Computed values

CuPt-type In₀.₅Ga₀.₅As, (0001)-plane biaxial strain: +2%, cell clamped out of plane by MACE-MPA-0 (machine-learned potential) → strain energy per atom 8.007 meV atom⁻¹, ⟨σ_∥⟩ (tension positive) 2.289 GPa
Pb3GeO4 [Cm], at 3 GPa by DFT (LDA) → calculated band gap E_g 1.4 eV
LaP₅ (lanthanum pentaphosphide) [P2₁/m, No. 11], (001)-plane biaxial strain: +1.5%, cell clamped out of plane by PBE+D3(BJ) (remark: doubtful: this method may have relaxed the cell to another structure than the given one) → calculated band gap E_g 0.0 eV
VSe₂ (vanadium diselenide) [P3̄m1, No. 164] by DFT (LDA) (remark: not the ground state) → B_0 50 GPa; vs experimental value: bulk modulus = 46.5 GPa (1T trigonal, 300 K, high-pressure powder x-ray diffraction)
rhombohedral Bi2Se3 [R-3m], +0.8% biaxial strain in the (0001) plane by PBE+D3(BJ) → lowest zone-center optical phonon frequency (negative if imaginary) 43.69 cm^-1
Cd₂Na₄CS₂ [P4/mmm, No. 123] by PET-OMat-S (machine-learned potential) (remark: without LO-TO splitting) → highest phonon wavenumber at q = 0 (without LO–TO splitting) 301 cm^-1
Ti₃SrBa₂O₉ [Pmm2, No. 25], uniaxially strained by -1.2% along [001] by DFT-PBE → lattice parameter a 3.985 angstrom, b lattice parameter 11.95 angstrom, c lattice constant 4.098 angstrom, volumetric mass density 5.529 g/cm^3, mean nearest-neighbor separation 2.086 angstrom, shortest Sr nearest-neighbour distance 2.686 angstrom
ZnSnO₂ [P4mm, No. 99] by optB88-vdW (remark: doubtful: the cell is unstable against strain in DFT) → B_0 45 GPa
ordered Sn₀.₅Ge₀.₅ [I4̄m2, No. 119], (001) plane strained biaxially by +0.8% by DFT (LDA) → calculated band gap E_g 0.0 eV
ordered AlAs₀.₅Sb₀.₅ [P4̄m2, No. 115] by PBE+D3 → c13 43.26 GPa, c33 91.83 GPa, c44 44.74 GPa
Ni2Ga2N [P4/mmm] by DFT-r2SCAN → DOS near E_F (about ±0.2 eV) 0.485 states/eV per atom
σ-nickel pyrophosphate, (001)-plane biaxial strain: +2%, cell clamped out of plane by PBE+U (remark: not the ground state) → highest spin magnetic moment among all atomic sites 1.761 μ_B
VWSeTe₃ [P3m1, No. 156], (0001) plane strained biaxially by +2.4% by DFT-r2SCAN → DOS near E_F (about ±0.2 eV) 0.104 states/eV per atom, spin polarization near the Fermi level 35.40 %, highest spin magnetic moment among all atomic sites 1.233 μ_B
C₃Si₂ [R3m, No. 160], (112̄0) plane strained biaxially by -2% by GFN1-xTB (tight binding) → mean atomic volume 10 A^3/atom
Mo₂Ta₂O₁₁ [R3̄m, No. 166], at 4 GPa by PBE+D3(BJ) → lowest zone-center optical phonon frequency (negative if imaginary) -26.91 cm^-1
In₆N₅P [P3m1, No. 156], (0001)-plane biaxial strain: +1.6%, cell clamped out of plane by PET-OMAD-S (machine-learned potential) → strain energy per atom 6.706 meV atom⁻¹, ⟨σ_∥⟩ (tension positive) 3.829 GPa